Computed values

Formula	Space group	Case	Method	Computed band gap [eV]	experimental value
GeSi<sub>3</sub>C<sub>3</sub>Sn	P3m1	(10-10) plane strained biaxially by +1.5%	GFN1-xTB (tight binding)	0.0	-
ordered MoSe<sub>1.5</sub>Te<sub>0.5</sub>	P3m1	(0001) plane strained biaxially by -0.75%	HSE06@PBE	1.0	MoSe1.5Te0.5 (alloy, P63/mmc): optical gap 1.42 eV (1 layer, photoluminescence peak)
Ti<sub>3</sub>IrSi<sub>4</sub>	Pm	(001) plane strained biaxially by -0.5%	r2SCAN	0.0	-
ordered ZnS<sub>0.5</sub>Se<sub>0.5</sub>	R3m	-	PBE0@PBE	3.3	-